Simulation summary

r2SCAN meta-GGA run on cubic double perovskite Sr2MgTeO6 (Fm-3m) finished: mean atoms-in-molecules (AIM) basin volume for Sr = 16.0 Å3, mean atoms-in-molecules (AIM) basin volume for Mg = 4.4 Å3, mean atoms-in-molecules (AIM) basin volume for Te = 7.9 Å3, mean atoms-in-molecules (AIM) basin volume for O = 13.3 Å3
r2SCAN meta-GGA run on YbIrGe3 (I4mm, #107) finished: Fermi-level density of states = 0.44 per eV per atom
r2SCAN meta-GGA run on Y2ZrN3 (I4/mmm, #139) finished: unscreened Drude ħω_p = 5.25 eV, lowest unscreened intraband plasma energy over electric-field directions = 5.10 eV, lowest bulk plasmon energy = 1.93 eV, threshold photon energy ħω_ib for interband absorption = 1.29 eV, spectral width of the transmission window above the plasmon = 0.57 eV, solar-weighted absorptance of an optically thick sample = 47 %
r2SCAN meta-GGA run on TiMo (Amm2, #38) finished: unscreened Drude ħω_p = 4.40 eV, lowest unscreened intraband plasma energy over electric-field directions = 3.74 eV, lowest bulk plasmon energy = 10.48 eV, plasmonic quality factor −ε1/ε2 at 633 nm = 0.16, solar-weighted absorptance of an optically thick sample = 34 %, luminous transmittance T_lum for a 10 nm thin film = 19 %
r²SCAN+rVV10 run on La6Au2NS (P21/c) finished: ΔHf = -1.16 eV per atom
r2SCAN meta-GGA run on La4Cd3Tl (R-3m, #166) finished: computed band gap with SOC = 0.00 eV
r2SCAN meta-GGA run on CsPaGeO5 (C2/c, #15) finished: mean atoms-in-molecules (AIM) basin volume for Cs = 32.8 Å3, mean atoms-in-molecules (AIM) basin volume for Pa = 16.2 Å3, mean atoms-in-molecules (AIM) basin volume for Ge = 8.5 Å3, mean atoms-in-molecules (AIM) basin volume for O = 16.7 Å3
r2SCAN meta-GGA run on Ba3Gd2O7 (I4/mmm) finished: Im ε_inter at ħω = 3 eV = 0.20, Im ε_inter at ħω = 5 eV = 0.09
r²SCAN + SOC run on ZnRe2O8 (P-3m1, #164) finished: VB spin splitting = 0.00 meV, VB spin-splitting coefficient α = 0.00 eV Å, magnitude of the conduction-band spin splitting = 0.00 meV, conduction band spin splitting parameter αc = 0.00 eV Å
r²SCAN+U run on CaBiFeO5 (P21/c, #14) finished: first-order pressure coefficient of the electronic gap = 29.4 meV/GPa, computed ∂Eg/∂(ln V) = -2.49 eV, computed aV (lowest direct gap) = -2.46 eV, volume dependence of the magnetic moment, ∂ln m/∂ln V = 0.02, bulk modulus −V(∂P/∂V) = 84.5 GPa
r2SCAN meta-GGA run on WNiP (P-62m, #189) finished: CIELAB lightness = 73, color coordinate a* = 1, CIE 1976 b* coordinate = -2, colour coordinate C* (CIELAB) = 2
r2SCAN meta-GGA run on V2WRu (P4/mmm, #123) finished: average interband contribution to Im(ε) in the 800–2500 nm range = 75
r²SCAN shifted to the HSE06 gap run on Na3Sm3HfS8 (R-3m, #166) finished: no(589 nm) = 2.49, refractive index at 589 nm for light polarized along c = 2.26
r2SCAN meta-GGA run on Th5AsS4 (Immm, #71) finished: ε1 at 633 nm = -9.0, ε″(633 nm) = 5.2
r2SCAN meta-GGA run on Y2RhIn (P4/mmm, #123) finished: σ_abs/V for a small spherical nanoparticle in water at λ = 400–700 nm = 18 μm²/μm³, σ_abs/V for a small spherical nanoparticle in water at λ = 700–1350 nm = 6.9 μm²/μm³
r2SCAN meta-GGA run on Er2Rh3Si (R-3m, #166) finished: 5d-projected local density of states at the Fermi level per eV per erbium atom = 0.40, 4d-projected local density of states at the Fermi level per eV per rhodium atom = 0.39, 3p-projected local density of states at the Fermi level per eV per silicon atom = 0.41
r²SCAN+rVV10 run on Cs3CdCl5 (I4/mcm, #140) finished: ΔHf = -2.05 eV per atom
r2SCAN meta-GGA run on Sr2YF8 (P-1, #2) finished: largest sphere-integrated spin magnetic moment = 0.54 μB
r²SCAN+rVV10 run on K2CaEuSb2 (P-4m2, #115) finished: magnitude of the Eu spin magnetic moment with spin-orbit coupling = 6.88 μB
r²SCAN+rVV10 run on (NO)(IF5)(NO3) (P-1) finished: mean Bader charge on nitrogen atoms = 0.91 e, mean Bader charge on iodine atoms = 3.19 e, mean Bader charge on oxygen atoms = -0.45 e, mean Bader charge on fluorine atoms = -0.65 e
r²SCAN+rVV10 run on CaAgBiTe3 (P21/m) finished: mean Bader charge on silver atoms = 0.03 e, mean Bader charge on calcium atoms = 1.48 e, mean Bader charge on bismuth atoms = 0.88 e, mean Bader charge on tellurium atoms = -0.80 e
r²SCAN+U shifted to the HSE06 gap run on K3MnO3 (P21/c, #14) finished: long-wavelength refractive index = 1.75, electronic dielectric constant = 3.06, real refractive index (589 nm) = 1.80, double refraction at long wavelengths = 0.144, birefringence at 589 nm = 0.175, reciprocal dispersive power = 18
r2SCAN meta-GGA run on BiInIrO6 (P-31c) finished: magnitude of the Ir spin magnetic moment with spin-orbit coupling = 0.90 μB, magnitude of the O spin magnetic moment with spin-orbit coupling = 0.13 μB
r²SCAN+U run on Rb2CaMnF6 (Fm-3m, #225) finished: ΔHf = -3.39 eV per atom
r²SCAN+U run on CsNpPuCl6 (P-31c, #163) finished: total magnetic moment per atom = 1.11 μB/atom
r2SCAN meta-GGA run on FeSn2 (Fm-3m) finished: cell volume per atom = 21.8 A^3/atom; vs experimental value: FeSn2 (I4/mcm): volume 18.92 Å³/atom (295 K, diffraction)
r2SCAN meta-GGA run on Bi2WO6 (P42/mnm, #136) finished: energy offset between the first and second valence bands = 0.16 eV
r²SCAN+rVV10 run on C2H10N2OS3W (P21/c, #14) finished: closest N–H contact distance = 1.03 angstrom, closest H–C contact distance = 1.09 angstrom, closest H–O contact distance = 1.73 angstrom, closest W–O contact distance = 1.77 angstrom, closest W–S contact distance = 2.18 angstrom
r²SCAN+rVV10 run on K2ZrSe3 (Cmcm, #63) finished: energy offset between the first and second valence bands = 0.22 eV
r2SCAN meta-GGA run on ZrRh2Cu (P4/mmm, #123) finished: Drude plasma energy ħΩ_p = 4.35 eV, root mean square (RMS) electron velocity on the Fermi surface = 3.90 ×10⁵ m/s, resistivity–mean free path product (ρλ) = 11.6 ×10⁻¹⁶ Ω m², minimum plasma frequency = 3.75 eV, ωp,max = 4.61 eV, product of bulk resistivity and mean free path (ρ0λ) along the optimal axis = 9.93 ×10⁻¹⁶ Ω m²
r2SCAN meta-GGA run on Ag2CuMgF6 (P21/c, #14) finished: ΔHf = -2.16 eV per atom
HSE06 hybrid DFT run on FeRh2Pt9 (P4/mmm, #123) finished: computed bandgap = 0.00 eV